Computed values

- Ce7Ni3 (space group P63mc): vdW-DF-cx (remark: it relaxed far from the starting structure) C$_{33}$ 95.7 GPa, C$_{44}$ 17.0 GPa, C$_{66}$ 15.3 GPa
- tetragonal lithium lutetium fluoride: vdW-DF-cx C$_{33}$ 170 GPa, C$_{44}$ 39.4 GPa, C$_{66}$ 19.5 GPa
- cubic BaSnO3 (space group Pm-3m): revPBE C$_{33}$ 232 GPa, C$_{44}$ 86.6 GPa, C$_{66}$ 86.6 GPa
- α-titanium(III) oxide: SCAN C$_{33}$ 320 GPa, C$_{44}$ 111 GPa, C$_{66}$ 96.1 GPa
- PbBrF (space group P4/nmm): HSE06+D3, on the crystal relaxed again in that (remark: relaxed again to a c axis 7% shorter than its ground state's) C$_{33}$ 53.9 GPa, C$_{44}$ 23.4 GPa, C$_{66}$ 33.9 GPa
- GaV$_4$S$_8$ (space group F$\bar{4}$3m): RPBE C$_{33}$ 110 GPa, C$_{44}$ 48.7 GPa, C$_{66}$ 48.7 GPa
- CuAs2O4 (space group P42/mbc): LAK C$_{33}$ 158 GPa, C$_{44}$ 16.3 GPa, C$_{66}$ 30.7 GPa
- potassium (space group Im$\bar{3}$m): optB88-vdW C$_{33}$ 4.5 GPa, C$_{44}$ 2.9 GPa, C$_{66}$ 2.9 GPa; vs lab value: C44 = 1.9 GPa